double perovskite Ba2ScNbO6 (Fm-3m): theory against experiment

### Lattice constant a
| source | value | notes |
|---|---|---|
| PBEsol | 8.191 Å | calculated |
| HSE06 | 8.213 Å | calculated |
| PBE | 8.308 Å | calculated |
| LDA | 8.146 Å | calculated |
| r2SCAN | 8.238 Å | calculated |
| experiment | 8.234 Å | X-ray powder diffraction |